Computed values

Calculations on ordered PtGe0.25Si0.75 (Pm) with PET-OMat-S (machine-learned potential) (remark: without LO-TO splitting) yield a highest-frequency Γ mode without LO–TO splitting of 393 cm⁻¹.
Calculations on Cu2InAlSe4 (P-3m1) with MACE-MPA-0 (machine-learned potential) (remark: without LO-TO splitting) yield a highest-frequency Γ mode without LO–TO splitting of 328 cm⁻¹.
Calculations on ZrTaSiN (R3m) with DFT (LDA) (remark: without LO-TO splitting) yield a highest-frequency Γ mode without LO–TO splitting of 554 cm⁻¹.
Calculations on ordered Sb2Se1.5Te1.5 (P-1) with PBE+D3(BJ) (remark: doubtful: it relaxed to a cell whose proportions differ from the given one's by over 8%; without LO-TO splitting) yield a highest-frequency Γ mode without LO–TO splitting of 187 cm⁻¹.
With DFT (PBEsol), we obtain for a two-dimensional crystal of TaS2 (biaxial strain ε∥ = +1%) (remark: without LO-TO splitting) a highest-frequency Γ mode without LO–TO splitting of 391 cm⁻¹.
With MACE-MPA-0 (machine-learned potential), we obtain for AlIn3SbP3 (R3m) (remark: without LO-TO splitting) a highest-frequency Γ mode without LO–TO splitting of 363 cm⁻¹.
Calculations on a sheet of ZrSSe (+1% biaxial strain in its plane) with GFN1-xTB (tight binding) (remark: without LO-TO splitting) yield a highest-frequency Γ mode without LO–TO splitting of 264 cm⁻¹.
Calculations on marcasite-type RuSb2 ((001) plane strained biaxially by -1.2%) with DFT (PBE) (remark: without LO-TO splitting) yield a highest-frequency Γ mode without LO–TO splitting of 247 cm⁻¹.
When unstrained CoSi (P213) is measured, the highest zone-centre phonon is 420 cm⁻¹ (single crystal, infrared reflectivity). With PET-OMAD-S (machine-learned potential), we obtain for B20 CoSi ((001) plane strained biaxially by -0.5%) (remark: without LO-TO splitting) a highest-frequency Γ mode without LO–TO splitting of 440 cm⁻¹.
In experiments on unstrained K2SnCl6 (Fm-3m), the highest zone-centre phonon is 322 cm⁻¹ (powder, Raman spectroscopy). With DFT (PBE), we obtain for cubic K2SnCl6 (Fm-3m) (+2.25% biaxial strain in the (001) plane) (remark: without LO-TO splitting) a highest-frequency Γ mode without LO–TO splitting of 296 cm⁻¹.
Calculations on GaAl2Sb3 (I-4m2) with MACE-MPA-0 (machine-learned potential) (remark: without LO-TO splitting) yield a highest-frequency Γ mode without LO–TO splitting of 292 cm⁻¹.
Calculations on ordered In0.5Ga0.5Sb (P3m1) with DFT (PBEsol) (remark: without LO-TO splitting) yield a highest-frequency Γ mode without LO–TO splitting of 205 cm⁻¹.
Calculations on KPbCl3 (Pm-3m) with MACE-MPA-0 (machine-learned potential) (remark: without LO-TO splitting) yield a highest-frequency Γ mode without LO–TO splitting of 125 cm⁻¹.
With DFT (PBEsol), we obtain for ordered Hf0.5Zr0.5O2 (Pmmn) (remark: without LO-TO splitting) a highest-frequency Γ mode without LO–TO splitting of 663 cm⁻¹.
As measured, GaN (P63mc) at ambient pressure has a highest zone-centre phonon of 692 cm⁻¹ (300 K, inelastic x-ray scattering). With SevenNet-0 (machine-learned potential), we obtain for GaN (external pressure of 5 GPa) (remark: without LO-TO splitting) a highest-frequency Γ mode without LO–TO splitting of 645 cm⁻¹.
Calculations on HfV3Si4 (Pmm2) with PET-OMAD-S (machine-learned potential) (remark: without LO-TO splitting) yield a highest-frequency Γ mode without LO–TO splitting of 429 cm⁻¹.